vdW-DF2 predicts that TiNi4SiO8 (space group F-43m, No. 216) (uniaxial strain ε = +1.6% along [001]) has a magnetic moment of 0.6 μB per atom.
rev-vdW-DF2 predicts that Fe3Cu3SSe5 (space group P3m1, No. 156) (biaxially strained by +3% in the (0001) plane, cell otherwise fixed) has a magnetic moment of 0.7 μB per atom.
HSE06 predicts that Ba2TiSnO6 (barium titanium tin oxide) (space group P4/mmm, No. 123) (biaxially strained by -2.4% in the (100) plane, cell otherwise fixed) has a computed band gap of 3.4 eV.
HSE06@PBE predicts that ordered GaP0.5As0.5 (space group Cm, No. 8) (uniaxial strain ε = +0.8% along [001]) has a computed band gap of 1.7 eV. Experiment gives unstrained GaP0.5As0.5 (alloy, F-43m) a band gap of 2.0 eV (300 K).
PBEsol predicts that Pd2Co2SiGe (space group P3m1, No. 156) (uniaxial strain ε = -1.5% along [0001]) has a lattice constant a of 4.026 Å, a lattice constant c of 5.416 Å, a density of 9.422 g/cm³, a mean distance to the nearest neighbour of 2.391 Å, a shortest distance from Si to its first shell of neighbours of 2.326 Å and a longest distance from Si to its first shell of neighbours of 2.326 Å.
PBEsol predicts that a nanosheet of BSb has a mean in-plane Young's modulus of the sheet of 90.26 N/m.
HSE06@PBE predicts that SnSiC2 (space group P-4m2) has a computed band gap of 1.9 eV.
r2SCAN gives Ca2TiZrO6 (space group P4/mmm) (at 4 GPa) a lattice constant a of 5.586 Å, a lattice constant c of 3.985 Å, a density of 4.210 g/cm³, a mean distance to the nearest neighbour of 2.112 Å, a shortest distance from Zr to its first shell of neighbours of 1.993 Å and a longest distance from Zr to its first shell of neighbours of 2.038 Å.